First-principles data

AgZnSiO2(BO3) [P6_5] was studied in r2SCAN, where its atomic volume equals 17 Å³ per atom.
Ca2SnBr6 [R-3m] was studied in r2SCAN+rVV10, where its atomic volume equals 33 Å³ per atom.
Pb2Zr4N3 [P-3m1] was studied in r2SCAN, where its atomic volume equals 18 Å³ per atom.
Y7Cu16TiO32 [P1] was studied in r2SCAN+U, where its atomic volume equals 11 Å³ per atom.
Within r2SCAN+U, Ni4Co2O5(O2) [P-3m1] is found to have an atomic volume of 9 Å³ per atom.
VReTe2O12 [P2_1] was studied in r2SCAN+rVV10, where its atomic volume equals 13 Å³ per atom.
Zr2CO [Fd-3m] was studied in r2SCAN, where its atomic volume equals 13 Å³ per atom.
Within r2SCAN, MgAl2SiP4 [I-42m] is found to have an atomic volume of 21 Å³ per atom.
Within r2SCAN+rVV10, Ca2MgTe3 [P6_3/mmc] is found to have an atomic volume of 30 Å³ per atom.
Within r2SCANh, Ag15Ge2P15N32 [P2] is found to have an atomic volume of 11 Å³ per atom.
Sr3Ni2GeSi3O15 [Cc] was studied in r2SCAN, where its atomic volume equals 11 Å³ per atom.
Within r2SCAN, Mn3Al3Ge [P4/nmm] is found to have an atomic volume of 15 Å³ per atom.
ordered Cd0.25Zn0.75Se [P-43m] was studied in r2SCAN+rVV10, where its atomic volume equals 24 Å³ per atom.
Pb3TiO6 [Cc] was studied in r2SCAN+rVV10, where its atomic volume equals 16 Å³ per atom.
Within B3LYP, Cd11Zn12BeO24 [R3] is found to have an atomic volume of 14 Å³ per atom.
Within r2SCAN, strontia [P6_3/mmc] is found to have an atomic volume of 20 Å³ per atom. In experiments on SrO (Fm-3m), the volume is 14.99 Å³/atom (diffraction).
BiGeTeSeI [R3m] was studied in r2SCAN+D4, where its atomic volume equals 32 Å³ per atom.
Within r2SCAN, petedunnite (CaZnSi2O6) [C2/c] is found to have an atomic volume of 11 Å³ per atom. In experiments on CaZnSi2O6 (C2/c), the volume is 11.10 Å³/atom (298 K, diffraction).
Within r2SCAN+rVV10, CsNaTh5Sb6 [R3m] is found to have an atomic volume of 35 Å³ per atom.
aluminum [I-43m] was studied in r2SCAN, where its atomic volume equals 16 Å³ per atom. Experiment gives Al (Fm-3m) a volume of 16.41 Å³/atom (diffraction).
BaV(PO4)2 [C2/m] was studied in r2SCAN+U, where its atomic volume equals 14 Å³ per atom.
CsTaSiS5 [P-1] was studied in HSEsol, where its atomic volume equals 26 Å³ per atom.
Within r2SCAN, Ti4Mo2CoAl [R-3m] is found to have an atomic volume of 15 Å³ per atom.
Within r2SCAN, Nd3GdAl4O12 [Pm] is found to have an atomic volume of 11 Å³ per atom.
Heusler Co2HfAl was studied in r2SCAN, where its atomic volume equals 14 Å³ per atom.
Within HSE06, TlAuS2 [C2/m] is found to have an atomic volume of 29 Å³ per atom.
V5Ni2Si [Pmm2] was studied in r2SCAN, where its atomic volume equals 12 Å³ per atom.
Within r2SCAN+rVV10, AgIn3Sb2Te2 [P-4m2] is found to have an atomic volume of 34 Å³ per atom.
calcium chromate(V) [R-3c] was studied in r2SCAN, where its atomic volume equals 13 Å³ per atom.
GeAs2Te4 [R3m] was studied in rev-vdW-DF2, where its atomic volume equals 28 Å³ per atom.
Within r2SCAN, Cu3ZnAl2 [P-3m1] is found to have an atomic volume of 13 Å³ per atom.
Y3ScO4(O2)2 [C2/m] was studied in r2SCAN+rVV10, where its atomic volume equals 12 Å³ per atom.